DFT (PBEsol) gives trigonal Mg3Hg3Se2Te4 (space group P3m1, no. 156) an elastic stiffness constant C44 of 10.89 GPa, a Hill-averaged Poisson ratio of 0.356, an isotropic aggregate VP of 3.160 km/s, a transverse elastic wave velocity in the polycrystal of 1.493 km/s and a Debye temperature derived from elastic moduli of 158.3 K.

DFT (PBEsol) gives an ultrathin sheet of Sn2NBr an ionization potential of 5.2 eV.

DFT (PBEsol) gives tetragonal lanthanum oxide iodide (space group P4/nmm, no. 129) an ε(0) of 12.

revPBE predicts that orthorhombic ordered In0.5Al0.5P0.5As0.5 (space group Pmm2, no. 25) (+2.4% (001) biaxial strain, out-of-plane dimension fixed) has a computed electronic band gap of 0.7 eV.

DFT (PBE) gives K2TlAlBr6 (space group Fm-3m) a cell volume per atom of 37 Å³/atom.

As measured, CsPbCl3 (Pm-3m) has a shear modulus of 5.67 GPa (cubic perovskite, 323 K, Hill average of single-crystal constants, pulse ultrasonic elastic constants) and a C44 of 5.04 GPa (by ultrasound). DFT (PBE) gives cubic caesium lead chloride an arithmetic mean of the Voigt and Reuss shear moduli of 9.34 GPa, a VRH Young's modulus of 24.53 GPa, an elastic stiffness constant C11 of 49.62 GPa, an elastic stiffness constant C12 of 8.10 GPa and an elastic stiffness constant C44 of 5.10 GPa.

In experiments on Al0.5Ga1.5O3 (alloy, monoclinic beta, C2/m), the band gap is 5.15 eV (film, XPS energy loss onset). PBE0@PBE predicts that monoclinic ordered Al0.5Ga1.5O3 (space group Cm, no. 8) ((010) biaxial strain, ε = +1%) has a computed electronic band gap of 5.1 eV.

DFT (r2SCAN) gives orthorhombic YSc2N3 (space group Immm, no. 71) a min. optical phonon freq. at Γ (imag. as negative) of 161.5 cm⁻¹.

DFT (PBEsol) predicts that Ag2NbOsO6 (space group R-3) has a density of 8.541 g/cc, an average nearest-neighbour interatomic distance of 2.028 Å, a cell parameter a of 5.421 Å, a lattice parameter c of 13.63 Å and an average distance from the Ag site to its 3 nearest neighbors of 2.370 Å.

DFT (r2SCAN) gives cubic zirconium oxide sulfide a bulk elastic modulus of 143 GPa.

DFT (PBE) gives tetragonal Tl2CrMnCl6 (space group P4/mmm, no. 123) (uniaxial [100] strain of -1%) a cell volume per atom of 25 Å³/atom.

MACE-MPA-0 (machine-learned potential) predicts that monoclinic ordered In0.5Al1.5S3 (space group Cm, no. 8) has a min. optical phonon freq. at Γ (imag. as negative) of 54.22 cm⁻¹.

WC gives an ultrathin sheet of CuBi2S4 a workfunction of 5.7 eV.

DFT (r2SCAN) gives tetragonal Hf2Pd (space group I4/mmm, no. 139) (at the lattice parameters of Hf2Cu) an average nearest-neighbour interatomic distance of 2.847 Å and an average distance from the Pd site to its 12 nearest neighbors of 2.950 Å.

DFT (PBEsol) predicts that rhombohedral Li2Cr3SeO8 (space group R-3m, no. 166) (at the lattice parameters of Li2Cr3TeO8) has a magnetic moment per atom of 0.6 Bohr magnetons per atom.

DFT (PBEsol) predicts that cubic MnRu2Si (space group Fm-3m, no. 225) (at the lattice parameters of MnFe2Si) has an average nearest-neighbour interatomic distance of 2.391 Å and an average distance from the Ru site to its 8 nearest neighbors of 2.391 Å.

DFT (LDA) predicts that cubic RbGaO2 (space group Fd-3m, no. 227) (+2% (001) biaxial strain, out-of-plane dimension fixed) has a computed smallest direct gap of 2.205 eV.

SevenNet-l3i5 (machine-learned potential) gives LuYTa2O8 (space group C2) (remark: without LO-TO splitting) an ω_max(Γ) of 794 cm⁻¹.

PBE+U predicts that Ag2NiMo2O8 (space group P-1) has an E_form of -1.5 eV atom⁻¹.

Experimentally, CuI (F-43m) has a = 6.04 Å (cF8) and a density of 5.63 g/cm³ (298 K). DFT (PBE) predicts that γ-cuprous iodide has a cell parameter a of 6.071 Å, a density of 5.654 g/cc and an average nearest-neighbour interatomic distance of 2.629 Å.

BLYP gives tetragonal Sr2Ti2Sb2OF2 (space group I4/mmm, no. 139) a cell volume per atom of 21 Å³/atom.

SevenNet-l3i5 (machine-learned potential) predicts that orthorhombic HfSnSi4Ge6 (space group C222, no. 21) has a bulk elastic modulus of 71 GPa.

MACE-MPA-0 (machine-learned potential) gives CoNi2Pd (space group P3m1) a cell volume per atom of 12 Å³/atom.

DFT (PBE) predicts that trigonal Sn2GeTe3 (space group P-3m1, no. 164) ((11-20) biaxial strain, ε = +1%) (remark: doubtful) has a total energy per atom referenced to zero strain of 1.781 meV per atom.